Computed values

Ga$_{7}$NAs$_{6}$ [R3m]; PET-OMat-S (machine-learned potential); elastic constant C44 31.47 GPa; Poisson's ratio (Hill average) 0.299; Vickers hardness (empirical estimate) 4.378 GPa; longitudinal speed of sound in a polycrystal 4.447 km/s; transverse speed of sound in a polycrystal 2.381 km/s; elastic Debye temperature 282.2 K
EuCa$_{2}$Sn$_{4}$ [Immm]; MACE-MPA-0 (machine-learned potential); formation energy -0.55 eV/atom
FeNiSe [P$\bar{3}$m1]; rSCAN (remark: doubtful: it includes the strain energy of another functional's geometry); formation energy -0.17 eV/atom
RhPd$_{4}$Zn$_{5}$ [P4/mmm]; r2SCAN; volume 13.8 Å³/atom
Nb$_{5}$Se$_{4}$ [I4/m]; GFN1-xTB (tight binding); density of states within about 0.2 eV of the Fermi level 1.257 states/eV per atom
RbK4CuSb2 [R-3m]; PBEsol (remark: doubtful); static dielectric constant 14.9
PdAgSn$_{6}$ [P$\bar{1}$]; PBEsol (remark: without LO-TO splitting); highest zone-center phonon frequency 181 cm-1
Na$_{5}$H$_{4}$F [R$\bar{3}$m], (0001) in-plane biaxial strain of -0.5%; HSE06; lattice constant a 3.354 Å; lattice constant c 41.39 Å; density 1.705 g/cm³; mean distance to the nearest neighbour 2.374 Å; shortest distance from H to its first shell of neighbours 2.384 Å; longest distance from H to its first shell of neighbours 2.386 Å
NbRu4Al3 [Cmmm], -1.6% biaxial strain in the (100) plane; HISS; density of states within about 0.2 eV of the Fermi level 0.202 states/eV per atom
Ni5AgIn9 [P31m]; WC (remark: doubtful: it includes the strain energy of another functional's geometry); formation energy -0.06 eV/atom
Mo$_{8}$Cr [I4/mmm], (001) in-plane biaxial strain of +1%; r2SCAN; density of states within about 0.2 eV of the Fermi level 0.581 states/eV per atom; energy relative to the unstrained cell 5.311 meV/atom; mean in-plane stress, positive in tension 5.340 GPa
InGa$_{3}$Al$_{2}$N$_{6}$ [C222]; evGW0@PBEsol; calculated band gap 2.99 eV
WVSTe3 [P3m1], on the lattice of WMoSTe3; r²SCAN+rVV10; density of states within about 0.4 eV of the Fermi level 0.229 states/eV per atom; spin polarisation near the Fermi level 4.40 %; largest spin moment on one atom 1.131 μB
PbS [I4/mmm]; r2SCAN; median energy of the optical transitions 3.347 eV
Cs2CeCl6 (cesium hexachlorocerate(IV)) [P-3m1]; PBEsol; shear modulus (Hill average) 6.61 GPa; Young's modulus (Hill average) 17.07 GPa; elastic constant C11 25.79 GPa; elastic constant C12 9.87 GPa; elastic constant C13 8.03 GPa
NiWSb$_{2}$ [P6$_{3}$/mmc]; mBEEF; density of states within about 0.2 eV of the Fermi level 0.395 states/eV per atom
YInOSe$_{2}$ [P4/nmm]; r2SCAN; volume 21.2 Å³/atom
Ba$_{3}$Sr$_{3}$Ir$_{3}$Al$_{2}$Ga [Cm], -1.6% axial strain in the [010] direction; HSEsol; calculated band gap 0.00 eV
Mn$_{3}$Ir$_{2}$PdNi$_{6}$ [Pmm2]; HSE06; net magnetic moment 1.44 μB/atom
Co4AgRu5 [P4/mmm], +2% uniaxial strain along [100]; vdW-DF-C09; calculated band gap 0.00 eV
PdCoNiAuIn$_{6}$ [Pm], (001) in-plane biaxial strain of +3%; PET-OMat-S (machine-learned potential); volume 20.6 Å³/atom
strontium plumbate (SrPbO$_{3}$) [R$\bar{3}$c], in the unit cell of SrTiO$_{3}$; HSE06; calculated band gap 2.64 eV; vs observed: unstrained SrPbO3 (Pnma): band gap = 1.76 eV (optical)
MnNiSn [P63/mmc]; MACE-MPA-0 (machine-learned potential); volume 15.4 Å³/atom
Ca2ZrSnO6 [Pmm2], on the lattice of Pb2ZrSnO6; HISS (remark: doubtful); hole mass (harmonic mean over directions) 1.485 m_e
Nb5Ir4Pd [P4/mmm], +1% uniaxial strain along [001]; r2SCAN; lattice constant a 2.843 Å; lattice constant c 19.78 Å; density 13.91 g/cm³; mean distance to the nearest neighbour 2.797 Å; shortest distance from Ir to its first shell of neighbours 2.775 Å; longest distance from Ir to its first shell of neighbours 2.843 Å
UCoGa5 [P4/mmm], +3% uniaxial strain along [001]; r2SCAN; lowest optical phonon at the zone centre (negative if imaginary) 101.8 cm⁻¹
Co$_{4}$Ni [Immm], (100) in-plane biaxial strain of +2%; PET-OMat-S (machine-learned potential); energy relative to the unstrained cell 10.22 meV/atom; mean in-plane stress, positive in tension 7.391 GPa
YInN$_{2}$ [C2/m]; HSE06; calculated smallest direct gap 2.438 eV
A15 V3Ga [Pm-3n], spins alternating (111) planes; PBEsol (remark: doubtful); net magnetic moment 0.00 μB/atom
C$_{26}$H$_{16}$O$_{2}$ [P2$_{1}$/c], at a pressure of 1.5 GPa; rVV10; hole mass (harmonic mean over directions) 1.492 m_e
Hf$_{5}$Os$_{4}$Co [P4/mmm], (001) in-plane biaxial strain of +1.5%; PBEsol; lattice constant a 3.266 Å; lattice constant c 15.74 Å; density 16.94 g/cm³; mean distance to the nearest neighbour 2.786 Å; shortest distance from Co to its first shell of neighbours 2.752 Å; longest distance from Co to its first shell of neighbours 2.752 Å
VCdI$_{4}$ [C2/m]; rev-vdW-DF2; formation energy -0.80 eV/atom